In experiments on AlN (F-43m), the highest zone-centre phonon is 646 cm⁻¹ (film, infrared spectroscopic ellipsometry). With PBEsol, we obtain for wurtzite aluminum nitride (at 20 GPa) (remark: without LO-TO splitting) a highest-frequency Γ mode without LO–TO splitting of 787 1/cm.

In experiments on CaF2 (fluorite, Fm-3m) at ambient pressure, the highest zone-centre phonon is 323 cm⁻¹ (single crystal, 300 K, Raman spectroscopy). Calculations on CaF2 (Fm-3m) (at 16 GPa) with PBE (remark: without LO-TO splitting) yield a highest-frequency Γ mode without LO–TO splitting of 385 1/cm.

With r2SCAN, we obtain for CsCl-type LiAg (-1% biaxial strain in the (110) plane) (remark: without LO-TO splitting) a highest-frequency Γ mode without LO–TO splitting of 340 1/cm.

Experiment gives unstrained Sb (rhombohedral beta-phase (grey arsenic type), R-3m) a highest zone-centre phonon of 149.2 cm⁻¹ (Raman spectroscopy). With PBE, we obtain for A7 antimony (+2% biaxial strain in the (0001) plane, other dimensions held) (remark: without LO-TO splitting) a highest-frequency Γ mode without LO–TO splitting of 143 1/cm.